compound, symmetry, case, method, remark, theoretical band gap [eV], experiment
rhombohedral InGaZnO4 (11-20) surface, R3m, 8.4 Å film, HSE06@PBE, -, 2.93, bulk InGaZnO4 (R-3m): band gap 3.5 eV (single crystal)
cubic BaSrPbHfO6, F-43m, -, HSE06@PBE, -, 4.23, -
zinc-blende ZnSe, -, -, HSEsol, -, 2.38, "band gap 2.69 eV (bulk, UV-Vis absorption)"
α-SnO, -, "isolated sheet, 2 layers", PBEsol+D3(BJ), -, 1.00, "SnO (P4/nmm): optical gap 4.2 eV (nanostructure, 1 layer, electron energy-loss onset)"
rutile HfO2, P42/mnm, -, HSEsol, -, 5.44, HfO2 (phase not stated): band gap 5.9 eV
hexagonal RbFeCl3, P63/mmc, -, r2SCAN+rVV10, doubtful: the gap is so narrow that the bands may be crossed or inverted, 0.05, -
tetragonal ordered Mg0.5Zn0.5O, P4/mmm, -, SCAN, -, 2.03, "Mg0.5Zn0.5O (alloy, P63mc): band gap 4.5 eV (film)"
Li2CdZnP2, R3m, "(11-20) surface, 6.3 Å film", PBE0@PBE, -, 2.20, -
Al2Ga2NAs3, C2, -, rev-vdW-DF2, -, 0.31, -
rhombohedral GaS, R3m, "isolated sheet, 2 layers", HSE06@PBE, -, 2.82, "GaS (3-layer polytype, R3m): band gap 2.53 eV (nanostructure, optical)"
orthorhombic GeSe2 (100) surface, Fdd2, 9.8 Å film, GGA-PBE, -, 1.18, bulk GeSe2 (amorphous): optical gap 2.2 eV (optical absorption)
rhombohedral ordered InSe0.5S0.5, R3m, "isolated sheet, 4 layers", PBE0@PBE, -, 1.89, -